Computed values

## VMoB3 [No. 63]
r²SCAN results
bulk modulus K: 308 GPa

## Mg2Au2In [P4/mbm]
r²SCAN results
bulk modulus K: 79 GPa

## SrPtAl6 [P4/mmm]
r²SCAN results
bulk modulus K: 83 GPa

## MoO3 [No. 7]
r²SCAN+rVV10 results
bulk modulus K: 42 GPa

## Co2TaAl [No. 225]
r²SCAN results
bulk modulus K: 215 GPa

## La2Ag5Al5 [No. 47]
r²SCAN results
bulk modulus K: 91 GPa

## FePt3O8 [P63mc]
r²SCAN results
bulk modulus K: 126 GPa

## CuSc2Se4 [Fd-3m]
r²SCAN results
bulk modulus K: 69 GPa

## NaNd(SO4)2 [No. 2]
r²SCAN results
bulk modulus K: 66 GPa

## La3GeTe2 [No. 71]
r²SCAN+rVV10 results
bulk modulus K: 60 GPa

## Sc2PSe [No. 166]
r²SCAN results
bulk modulus K: 94 GPa

## CrSiSe3 [No. 148]
r²SCAN+rVV10 results
bulk modulus K: 37 GPa

## BaCr2S4 [No. 59]
r²SCAN results
bulk modulus K: 62 GPa

## Cs3PaPu2S6 [No. 12]
r²SCAN+rVV10 results
bulk modulus K: 40 GPa

## LiAuCl4 [No. 15]
r²SCAN results
bulk modulus K: 10 GPa

## α-CaCr2O4
r²SCAN+U results
bulk modulus K: 142 GPa
lab value: CaCr2O4 (Pnma): bulk modulus = 183 GPa (295 K, synchrotron X-ray diffraction to 16.2 GPa)

## AgGaSiSe4 [No. 82]
r²SCAN+rVV10 results
bulk modulus K: 40 GPa

## La8Al [No. 139]
r²SCAN results
bulk modulus K: 28 GPa

## Nb4Rh5In [No. 123]
r²SCAN results
bulk modulus K: 220 GPa

## Ba7AgGa5Se15 [P31c]
r²SCAN+rVV10 results
bulk modulus K: 34 GPa

## stannite-type Ag2FeSnS4
r²SCAN results
bulk modulus K: 61 GPa

## Ba3Zr2TiO9 [No. 164]
r²SCAN results
bulk modulus K: 168 GPa

## ErFe6Ga6 [No. 71]
r²SCAN results
bulk modulus K: 129 GPa

## Th3P4-type La3Te4
r²SCAN+rVV10 results
bulk modulus K: 57 GPa
lab value: bulk modulus = 50 GPa (experimental value quoted in Table 1)

## CaMo2O7 [P21]
r²SCAN results
bulk modulus K: 23 GPa

## CePaN2Te [No. 107]
r²SCAN results
bulk modulus K: 83 GPa

## CuAlTeSe [No. 24]
r²SCAN results
bulk modulus K: 62 GPa

## NbCuGe2 [P4/nmm]
r²SCAN results
bulk modulus K: 153 GPa

## LaMg8Pd4 [No. 139]
r²SCAN results
bulk modulus K: 71 GPa

## ScPSe4 [No. 12]
r²SCAN+rVV10 results
bulk modulus K: 24 GPa

## Y6BiP3Se2 [No. 12]
r²SCAN results
bulk modulus K: 81 GPa

## CuSc2B4O10 [No. 14]
r²SCAN results
bulk modulus K: 202 GPa